Computed values

[hybrid DFT (HSE06)] Sc2Si2O7 (P21/m), constrained to the Y2Si2O7 lattice: calculated band gap = 6.0 eV
[PET-MAD-S 1.6 (machine-learned potential)] hexagonal WSi2 (P6222), (11-20) in-plane biaxial strain of +1%: volume = 13 Å³ per atom; vs experiment: unstrained WSi2 (I4/mmm): volume = 13.48 Å³/atom (diffraction)
[DFT-PBE] SbB2P3 (P3m1): density of states within about 0.2 eV of the Fermi level = 0.174 states/eV per atom
[MACE-MPA-0 (machine-learned potential)] Ni4PtCo2Fe (P-4m2): bulk modulus = 211 GPa